First-principles data

Formula; Symmetry; Method; Remark; Energy of formation [eV/atom]; observed
Ti2NbTaCo4Si4; Pmm2; PBEsol; -; -0.48; -
TiW4; I4/m; r²SCAN+SOC; -; -0.05; -
cotunnite-type CaH2; Pnma; SevenNet-l3i5+D3(BJ) (machine-learned potential); -; -0.64; formation enthalpy = -181 kJ/mol
MgZrSb2; P-3m1; PET-OMat-S (machine-learned potential); -; -0.48; -
Co2PdCu3Sn2; Fmmm; PET-OMat-S (machine-learned potential); -; -0.01; -
ZnCdAs2O7; P1; LAK; doubtful: it includes the strain energy of another functional's geometry; -1.58; -
BiTaO4; P-1; HSE06; doubtful: it includes the strain energy of another functional's geometry; -2.25; -
Al2Ti2GeO9; C2/m; r²SCAN+D3(BJ); -; -2.80; -
Ta3NbSe3S3; Pm; HSE06; -; -1.03; -
Mg2IrAl3; P63/mmc; MS-PBEl; doubtful: it includes the strain energy of another functional's geometry; -0.43; -
SrCu3; R-3m; PBEsol; -; -0.04; -
CBTS; P3121; SG4; doubtful: it includes the strain energy of another functional's geometry; -0.80; -
Ti12SnPb3; Imm2; HSE06; doubtful: it includes the strain energy of another functional's geometry; -0.14; -
YScAlInN4; P2/m; PET-OMat-S+D3(BJ) (machine-learned potential); -; -1.23; -
Mg4SiGeO8; Pmc21; SevenNet-0 (machine-learned potential); -; -2.61; -
CdInGaSiAs4; I-4; PET-OMat-S (machine-learned potential); -; -0.19; -